Q: What does r²SCAN+D4 give for fluorite uranous oxide?
A: The ΔH_f is -3.70 eV atom⁻¹.
Experimentally, it has a formation enthalpy of -1085 kJ/mol, or -3.748 eV/atom (298 K).

Q: What does rVV10 give for hexagonal Rh3Th7 (No. 186)?
A: The magnetic moment is 0.00 μB/atom.

Task: estimate the DFT (r2SCAN) result for Ti2AlC MAX phase (P63/mmc).
Answer: cell volume per atom 13.9 Å^3/atom

Task: estimate the revPBE+D3 result for cubic Bi4Ge3O12 (bismuth orthogermanate) (No. 220).
Answer: electronic part of the relative permittivity (ε_el) 4.65
When Bi4Ge3O12 (I-43d) is measured, the electronic permittivity is 4.33 (at room temperature, by infrared reflectivity, on a single crystal).

Q: What does DFT (r2SCAN) give for delta-MoN (P63mc)?
A: The Mo spin moment is 0.00 μ_B.

Q: What does PBE0 give for monoclinic SnBaS2 (No. 14)?
A: The cell volume per atom is 29.6 Å^3/atom.
Experimentally, SnBaS2 (P21/c) has a volume of 28.57 Å³/atom (diffraction).

Task: estimate the PBE+U result for wolframite-type magnesium molybdate (No. 13).
Answer: total (electronic + ionic) dielectric constant 16.1
Measurements on MgMoO4 (C2/m) find a static permittivity of 7.07 (ceramic, at microwave frequency).

Q: What does PBE+D3 give for monoclinic ICl (iodine(I) chloride) (No. 14)?
A: The ΔH_f is -0.24 eV atom⁻¹.
As measured, it has a formation enthalpy of -8 kcal/mol (298 K).

Task: estimate the revPBE result for cementite (Fe3C) (Pnma).
Answer: cell volume per atom 9.7 Å^3/atom
When it is measured, the volume is 9.67 Å³/atom (120 K, diffraction).

Q: What does QSGW with the vertex give for defect chalcopyrite ZnGa2S4 (I-4) (on the r2SCAN structure)?
A: The calculated minimum direct band gap is 4.12 eV.

Task: estimate the DFT (PBE) result for anatase titanium(IV) oxide.
Answer: ΔH_f -3.05 eV atom⁻¹
When it is measured, the formation enthalpy is -940 kJ/mol (anatase, 298 K).

Q: What does revTPSS give for tetragonal dimolybdenum nitride?
A: The bulk modulus K is 319 GPa.
Experimentally, Mo2N (phase not stated) has a bulk modulus of 301 GPa.

Q: What does HSEsol give for tetragonal Ca12Al14O33 (dodecacalcium hepta-aluminate) (No. 82)?
A: The cell length a is 11.924 angstrom and the lattice parameter c is 11.827 angstrom.

Q: What does BEEF-vdW give for NaSb (P21/c)?
A: The cell length a is 6.871 angstrom, the cell length b is 6.408 angstrom, the lattice parameter c is 12.633 angstrom and the unit-cell angle β is 117.22 deg.
As measured, it has a = 6.8, b = 6.34, c = 12.48 Å (experimental cell quoted from Crystal Structures 1, on the paper's own axes).

Task: estimate the B3LYP result for cubic LiF (lithium fluoride) (No. 225).
Answer: ΔH_f -3.23 eV atom⁻¹
As measured, LiF (Fm-3m) has a formation enthalpy of -146.3 kcal/mol (rock-salt).

Task: estimate the vdW-DF3-opt2 result for scheelite-type PbWO4 (I41/a).
Answer: ΔH_f -2.07 eV atom⁻¹
As measured, PbWO4 (I41/a) has a formation enthalpy of -1121 kJ/mol (298 K).

Task: estimate the G₀W₀@r²SCAN result for orthorhombic In2La2BaS7 (No. 55) (on the r2SCAN structure).
Answer: calculated VBM–CBM gap 2.64 eV

Task: estimate the DFT-LDA result for epsilon-SnCu3 (No. 63).
Answer: cell length a 5.383 angstrom, cell length b 47.263 angstrom and lattice parameter c 4.196 angstrom
As measured, it has a = 5.519, b = 47.768, c = 4.332 Å (293 K, diffraction, on the paper's own axes).

Q: What does PBE+D3 give for tetragonal FeBaSi4O10 (No. 130) (remark: D3 may have made this false)?
A: The Fe spin moment is 3.31 μ_B.

Q: What does BLYP give for bromellite (beryllium monoxide) (remark: without LO-TO splitting)?
A: The highest optical phonon frequency at Γ is 864 cm-1.
In the lab, it shows a highest zone-centre phonon of 1097 cm⁻¹ (bromellite, Raman).

Task: estimate the DFT (PBE) result for Y-211 (Y-211).
Answer: electronic part of the relative permittivity (ε_el) 6.24

Q: What does PBE+D3 give for M-type hexaferrite BaM (remark: D3 may have made this false)?
A: The cell length a is 5.838 angstrom and the lattice parameter c is 23.066 angstrom.
When it is measured, a = 5.876, c = 23.17 Å (magnetoplumbite (M-type), 298 K).

Q: What does rVV10 give for FeB-type manganese monoboride (No. 62)?
A: The Mn spin moment is 1.71 μ_B.

Task: estimate the r²SCAN+rVV10 result for Bi2I4O13 (P212121).
Answer: energy required to separate the solid into free neutral atoms 3.20 eV atom⁻¹